r2SCAN meta-GGA run on orthorhombic ordered Si2.5Ge0.5C2 in Imm2, no. 44, -2% uniaxial strain parallel to [100] finished: electronic DOS in a window of about ±0.2 eV centered on the Fermi energy = 0.087 states/eV per atom, elastic strain energy = 3.874 meV per atom, uniaxial stress (+ tensile, − compressive) = -4.660 GPa
HSEsol run on Sn3Bi6Te11Se in Cm finished: calculated bandgap energy = 0.79 eV
r²SCAN+D3(BJ) run on monoclinic As2Te3, +2% uniaxial strain parallel to [001] finished: lattice parameter a = 14.52 Å, lattice parameter b = 3.999 Å, lattice parameter c = 10.15 Å, density = 6.023 g/cm3, average distance from each atom to its closest neighbor = 2.701 Å, shortest bond length from As to its first coordination sphere = 2.640 Å; vs expt.: As2Te3 (C2/m): a = 14.4 Å (300 K, on the paper's own axes); unstrained As2Te3 (monoclinic, C2/m): density = 6.25 g/cm³
r²SCAN+D3(BJ) run on laitakarite (Bi4Se3), +1.2% uniaxial strain parallel to [11-20] finished: average volume per atom = 30.7 Å^3/atom; vs expt.: unstrained Bi4Se3 (R-3m): volume = 30.08 Å³/atom (diffraction)
r2SCAN meta-GGA run on tetragonal PtFe6Ni7 in P4/mmm, no. 123, at a pressure of 1.5 GPa finished: magnetization M = 1.59 μB/atom
PET-OMat-S (machine-learned potential) run on cubic Nb3W5 in Im-3m, no. 229 finished: shear modulus (VRH average) = 82.70 GPa, VRH Young's modulus = 223.1 GPa, elastic stiffness c11 = 384.1 GPa, elastic stiffness c12 = 176.3 GPa, elastic stiffness c44 = 70.96 GPa, VRH Poisson's ratio = 0.349
rVV10 run on Hf2VS2Se4 in P-3m1, +1.6% uniaxial strain along [0001] finished: magnetization M = 0.12 μB/atom
evGW@r²SCAN run on Cs3SF in Pm-3m (remark: doubtful: the result may have an error that comes from the set-up or the analysis) finished: strong-absorption edge at α = 10 × 10⁴ cm⁻¹ = 4.943 eV, reflectivity at 589 nm = 7.915 %, n(589 nm) = 1.783, n(193 nm) = 1.835, 193 nm extinction coefficient = 1.376
HISS run on tetragonal SrMgAl3 in I-4m2, no. 119 finished: compression modulus = 52 GPa
DFT-LDA run on monoclinic H4FeO2Br2 in C2/m, no. 12, AFM ↑↓↑↓ finished: magnetization M = 0.00 μB/atom
SevenNet-l3i5+D3(BJ) (machine-learned potential) run on monoclinic C4H4N6O5 in P21/c, no. 14 finished: average volume per atom = 9.6 Å^3/atom; vs expt.: volume = 9.84 Å³/atom (294 K, diffraction)
DFT-LDA run on cubic CsGaCl3 in Fm-3m, no. 225 finished: average volume per atom = 26.3 Å^3/atom
r²SCAN+D3(BJ) run on SiH8 in I-4m2, at 0.5 GPa (remark: doubtful) finished: m_e* = 0.75 m_0
r2SCAN meta-GGA run on monoclinic Bi2Se3O10 in C2/c, no. 15 finished: calculated bandgap energy = 3.96 eV
HSE06 hybrid DFT run on K2Li2HfS4 in C2/m, +1.12% shear strain between [010] and [001] finished: average distance from each atom to its closest neighbor = 2.565 Å, shortest bond length from S to its first coordination sphere = 2.337 Å, maximum first-shell bond length around sulfur = 2.607 Å
DFT (PBEsol) run on Mo3Co4Ni5 in P4/mmm finished: average volume per atom = 11.3 Å^3/atom
WC run on orthorhombic Zn3MnO4 in Pmmm, no. 47 finished: maximum local spin moment = 4.227 Bohr magnetons
MACE-MPA-0+D3(BJ) (machine-learned potential) run on rhombohedral ordered Hg0.6Zn0.4S in R3m, no. 160, (11-20) in-plane biaxial strain of +2% finished: average volume per atom = 23.7 Å^3/atom
HSE06 hybrid DFT run on Cu4Hf2Te5S in Cm finished: calculated min. direct gap = 0.985 eV
r2SCAN meta-GGA run on Sr2CoO3H in Immm finished: speed of sound (longitudinal, polycrystalline) = 5.871 km/s, v_t (polycrystal) = 3.545 km/s, elastic-constant Debye temperature T_D = 507.6 K
HSE06 hybrid DFT run on tetragonal Bi2O2Te in I4/mmm, no. 139, -0.5% uniaxial strain parallel to [110] finished: average volume per atom = 20.0 Å^3/atom
EAM (force field) run on Fe2Co7 in P-31m finished: compression modulus = 165 GPa
MACE-MPA-0 (machine-learned potential) run on rhombohedral TaSeS in R3m, no. 160, ordering with R3m symmetry, 25% of pairs unlike (remark: doubtful: it includes the strain energy of another functional's geometry) finished: total energy minus that of the R3m configuration in which 15% of pairs are unlike = -13.17 meV per atom
r²SCAN+D3(BJ) run on triclinic C8H12P4 in P-1, no. 2, at a pressure of 1.5 GPa finished: calculated min. direct gap = 2.145 eV